At the r²SCAN level, KSiAsTe (space group Pca21) (remark: without LO-TO splitting) shows a highest optical phonon frequency at Γ of 405 cm⁻¹.
At the r²SCAN level, Ba6Hf5TaO17N (space group Pmmm) (remark: without LO-TO splitting) shows a highest optical phonon frequency at Γ of 780 cm⁻¹.
According to r²SCAN, TlBaLaSi3O9 (space group P-1) (remark: without LO-TO splitting) has a highest optical phonon frequency at Γ of 1018 cm⁻¹.
At the r²SCAN+U level, CoNb2O6 (space group P42/mnm) (remark: without LO-TO splitting) shows a highest optical phonon frequency at Γ of 858 cm⁻¹.
According to r²SCAN, Ba9Zr8SnO27 (space group P-31m) (remark: without LO-TO splitting) has a highest optical phonon frequency at Γ of 780 cm⁻¹.
At the r²SCAN level, Li2TiS3 (space group Fddd) (remark: without LO-TO splitting) shows a highest optical phonon frequency at Γ of 387 cm⁻¹.
At the r²SCAN level, Ta3Rh3Sb4 (space group I-43d) (remark: without LO-TO splitting) shows a highest optical phonon frequency at Γ of 278 cm⁻¹.
According to r²SCAN+rVV10, PbSnGe2Te4 (space group R3m) (remark: without LO-TO splitting) has a highest optical phonon frequency at Γ of 162 cm⁻¹.
At the HSE06+D3 level, cubic BAs (space group F-43m) (remark: without LO-TO splitting) shows a highest optical phonon frequency at Γ of 739 cm⁻¹. Experimentally, it has a highest zone-centre phonon of 697.7 cm⁻¹ (zinc blende, single crystal, Raman spectroscopy).
According to r²SCAN, ordered Na1.5Li0.5BeF4 (space group P21/c) (remark: without LO-TO splitting) has a highest optical phonon frequency at Γ of 921 cm⁻¹.
At the HSE06 level, CuGeAsS (space group R3m) (remark: without LO-TO splitting) shows a highest optical phonon frequency at Γ of 406 cm⁻¹.
According to r²SCAN+U, FeNbO4 (space group P21/c) (remark: without LO-TO splitting) has a highest optical phonon frequency at Γ of 839 cm⁻¹. Experimentally, FeNbO4 (monoclinic, ordered wolframite type, P2/c) has a highest zone-centre phonon of 818 cm⁻¹ (powder, Raman).
According to r²SCANh, AgTaO3 (space group R-3c) (remark: without LO-TO splitting) has a highest optical phonon frequency at Γ of 945 cm⁻¹.
At the r²SCAN level, BaTi2O5 (space group C2) (remark: without LO-TO splitting) shows a highest optical phonon frequency at Γ of 885 cm⁻¹. Experiment gives it a highest zone-centre phonon of 881.5 cm⁻¹ (confocal Raman).
At the r²SCAN level, Hf2TiO6 (space group C2/c) (remark: without LO-TO splitting) shows a highest optical phonon frequency at Γ of 829 cm⁻¹.
At the r²SCAN+U level, KNa2CaFe2(PO4)3 (space group C2/c) (remark: without LO-TO splitting) shows a highest optical phonon frequency at Γ of 1140 cm⁻¹.
According to HSEsol, MgIn4Se7 (space group C2) (remark: without LO-TO splitting) has a highest optical phonon frequency at Γ of 292 cm⁻¹.
According to r²SCAN, Zn(OH)2·H2O (space group R3) (remark: without LO-TO splitting) has a highest optical phonon frequency at Γ of 3722 cm⁻¹.
At the r²SCANh level, CaBi2O4 (space group C2/c) (remark: without LO-TO splitting) shows a highest optical phonon frequency at Γ of 667 cm⁻¹.
According to r²SCAN, Ac2Be2O5 (space group C2/c) (remark: without LO-TO splitting) has a highest optical phonon frequency at Γ of 838 cm⁻¹.
According to r²SCAN, MgAl2SiP4 (space group Pc) (remark: without LO-TO splitting) has a highest optical phonon frequency at Γ of 485 cm⁻¹.
According to r²SCAN, BaRu2O6 (space group P-31m) (remark: without LO-TO splitting) has a highest optical phonon frequency at Γ of 650 cm⁻¹.
At the r²SCANh level, Y2O2Te (space group I4/mmm) (remark: without LO-TO splitting) shows a highest optical phonon frequency at Γ of 522 cm⁻¹.
At the HSE06 level, LaAlN2 (space group C2/c) (remark: without LO-TO splitting) shows a highest optical phonon frequency at Γ of 877 cm⁻¹.
According to r²SCAN, Ba6Hf5TiO18 (space group Cmmm) (remark: without LO-TO splitting) has a highest optical phonon frequency at Γ of 817 cm⁻¹.
According to r²SCANh, PbZrO3 (space group Amm2) (remark: without LO-TO splitting) has a highest optical phonon frequency at Γ of 563 cm⁻¹.
At the r²SCAN+U level, CuTa2O6 (space group P21/c) (remark: without LO-TO splitting) shows a highest optical phonon frequency at Γ of 899 cm⁻¹.
At the r²SCANh level, ZnTiMoO6 (space group R3) (remark: without LO-TO splitting) shows a highest optical phonon frequency at Γ of 874 cm⁻¹.
According to r²SCANh, Ba2Ti2NF9 (space group P-1) (remark: without LO-TO splitting) has a highest optical phonon frequency at Γ of 1012 cm⁻¹.
According to r²SCANh, SrGa2As2O (space group R3m) (remark: without LO-TO splitting) has a highest optical phonon frequency at Γ of 666 cm⁻¹.
At the r²SCANh level, CdGa18P18S (space group R3) (remark: without LO-TO splitting) shows a highest optical phonon frequency at Γ of 402 cm⁻¹.
At the r²SCAN+rVV10 level, NaBi3S5 (space group C2/m) (remark: without LO-TO splitting) shows a highest optical phonon frequency at Γ of 315 cm⁻¹.